Computed values

1. orthorhombic Li5MnPt6 (Immm), magnetic moments reversed on every other (110) plane: DFT-r2SCAN (remark: doubtful: it includes the strain energy of another functional's geometry) energy referenced to the solution from a ferromagnetic initial guess -3.37 meV per Mn atom
2. monoclinic BeZnTe2 (Pm): DFT-r2SCAN me* 0.40 m₀
3. orthorhombic LaCoGe2 (Cmcm): PET-OMat-S (machine-learned potential) E_form -0.68 eV/atom
4. CdBr2 (I-42d): PET-OMAD-S (machine-learned potential) mean atomic volume 34.4 Å³ per atom
5. Cu2GeS3 (Imm2), +0.5% biaxial strain in the (001) plane: DFT-r2SCAN unit-cell parameter a 3.765 Å, b-axis length 11.16 Å, c-axis lattice parameter 5.244 Å, calculated density 4.461 g/cc, average nearest-neighbour interatomic distance 2.249 Å, min. Cu–1NN distance 2.274 Å; vs measured: unstrained Cu2GeS3 (cubic, F-43m): density = 4.45 g/cm³ (experimental, not X-ray)
6. monoclinic Ca2LaLuCu2Se6 (Pm): SevenNet-l3i5 (machine-learned potential) E_form -1.50 eV/atom
7. hexagonal Na2NiCuAs2 (P-6m2): MACE-MPA-0 (machine-learned potential) E_form -0.23 eV/atom
8. Sb3S4 (R-3m): rev-vdW-DF2 D(E) averaged from about 0.2 eV below to about 0.2 eV above EF 0.387 states/eV per atom
9. chalcopyrite copper aluminum selenide, (100) biaxial strain, ε = +3%: GLLB-SC me* 0.15 m₀
10. Cu3Au-type TiPt3, +1% [001] uniaxial strain: TPSS mean Fermi speed 2.400 10⁵ m/s, E_strained − E_unstrained 0.919 meV atom⁻¹, axial stress under uniaxial loading (tensile positive) 2.244 GPa
11. Mg2HgZnS4 (I-42m): DFT-HSE06 calculated direct band gap 2.816 eV, reciprocal of the direction-averaged inverse hole effective mass 0.498 m₀
12. orthorhombic La4Ge2SSe (Cmmm): PET-OMAD-S (machine-learned potential) G_Hill 15.45 GPa, modulus of elasticity (Hill average) 42.91 GPa, isotropic Poisson ratio (VRH) 0.389, longitudinal wave speed cL in a polycrystal 3.752 km/s, polycrystalline shear wave velocity 1.601 km/s, elastic-constant Debye temperature TD 177.5 K
13. hexagonal WMo3Se8 (P-6m2), (0001) biaxial strain, ε = -2%: DFT-r2SCAN me* 0.49 m₀
14. cubic Mn3Sn (Fm-3m): r2SCAN+rVV10 (remark: not the ground state; doubtful) mean atomic volume 16.0 Å³ per atom; vs measured: Mn3Sn (P63/mmc): volume = 15.77 Å³/atom (diffraction)
15. monoclinic Co3Ni3Ge2Si4 (Pm): MACE-MPA-0 (machine-learned potential) K0 174 GPa
16. rhombohedral Cd4PbS5 (R3m): DFT-r2SCAN me* 0.26 m₀